Computed values

Crystal	Symmetry	System	Functional	Remark	Result	experimental value
cubic Zr₂C	-	-	r2SCAN	-	average volume per atom 17.5 Å^3/atom	-
(CH3S)4Si at a temperature of 250 °C	-	-	PySCF (B3LYP, small basis)	-	transition-structure energy on the oxide substrate 1.11 eV; energy of reaction on the oxide -0.38 eV; log10 of the oxide selectivity -1.42	-
CdTe with 10^18 sodium dopant atoms per cubic centimetre, synthesized at 600 °C with the anion share set to 0.2	-	-	VASP (PBEsol)	-	log₁₀(p/cm⁻³) 13.29; supersaturation Δμ -0.336 eV	-
Si: the Si(001) surface with 1 N and 3 H added, structure 708f50	-	-	our DFT code (PBEsol)	-	E − E_initial 0.66 eV	-
ScZrPt	No. 69	-	r2SCAN	-	heat of formation -0.86 eV atom⁻¹	-
ZnTe, doped with 10^17 cm⁻³ P and 10^17.5 cm⁻³ S, grown at 900 °C with anion share 0.1	-	-	VASP (PBEsol)	in holes, at the solubility limit	log10 of the maximum achievable doping in cm⁻³ 20.31	-
GaP with 10^17.1 beryllium dopant atoms per cubic centimetre, synthesized at 750 °C with the anion share set to 0.4	-	-	our DFT code (r2SCAN)	-	log₁₀(p/cm⁻³) 17.07; supersaturation Δμ -1.10 eV	-
W2C	Pbcn	-	r2SCAN	-	heat of formation -0.01 eV atom⁻¹	W2C (hexagonal): formation enthalpy = -26.4 kJ/mol (298 K)
CeC	Fm-3m	-	r2SCAN+rVV10	-	heat of formation -0.20 eV atom⁻¹	-
TlInCl₆(001)	No. 5	-	DD-RSH-CAM, with the vacuum from r2SCAN+rVV10	-	ionisation energy (DD-RSH-CAM) 9.90 eV; depth of the DD-RSH-CAM conduction band minimum below the vacuum level 4.77 eV	-
EuAlGeH	No. 156	-	r2SCAN	-	average volume per atom 18.1 Å^3/atom	-
vacancy-ordered double perovskite Cs₂TeBr₆	-	-	HSE06	-	calculated band gap 2.48 eV	optical gap = 2.68 eV (powder, UV-visible absorption)
CaAl2O4	Cmcm	-	r2SCAN	-	volumetric mass density 3.95 g/cm3; cohesion energy 6.18 eV atom⁻¹	CaAl2O4 (P21/c): density = 2.981 g/cm³ (298 K)
cubic LaH₃(111)	-	-	PBE	-	E_surf 0.55 J/m^2	-
(Me2N)3SiH precursor at 100 °C	-	-	B3LYP-D3(BJ) saddle energies with OrbMol vibrations in transition-state theory	-	log10 of the oxide selectivity 9.89	-
1T-TiSe₂	No. 164	-	rev-vdW-DF2	-	volumetric mass density 5.31 g/cm3; N(E_F) 0.31 per eV per atom	density = 5.26 g/cm³ (hexagonal)
ThZr2Ir3Sb3	Imm2	(100) surface	r2SCAN+rVV10	-	semi-local DFT ionization potential (IP) 4.18 eV; CBM depth below vacuum (semi-local functional) 2.73 eV	-
α-NiAs₂	-	-	r2SCAN	-	magnetic moment per atom 0.00 Bohr magnetons per atom	-
NaBaBO₃	No. 12	-	PBE	-	volumetric mass density 4.35 g/cm3; cohesion energy 5.61 eV atom⁻¹	-
BAs with 10^19.34 beryllium dopant atoms per cubic centimetre, synthesized at 875 °C with the anion share set to 1	-	-	our DFT code (r2SCAN)	an upper limit	log10 of the compensating charge concentration in cm⁻³ 12	-
3 × 10¹⁶ cm⁻³ doped, 1.4 µm thick Al₃InAs₄ layer	-	-	VASP (mBJ)	an upper limit	log10 of the tunneling current density at breakdown -20 A/cm²	-
C15 ScNi₂	-	H interstitial defect (Hᵢ)	r2SCAN	-	single-atom hydrogen binding energy in the host -0.04 eV; lattice volume expansion due to a single hydrogen interstitial 3.4 Å³; ΔM_tot of the cell on adding one H atom 0.00 μ_B	-
LiDySe2	R-3m	-	HSE06	4f levels left out	calculated minimum direct band gap 3.59 eV	-
Zr₂GaC MAX phase	-	-	r2SCAN+rVV10	-	volumetric mass density 6.50 g/cm3; energy above the convex hull of competing phases 43 meV per atom; cohesion energy 6.52 eV atom⁻¹; N(E_F) 0.30 per eV per atom	-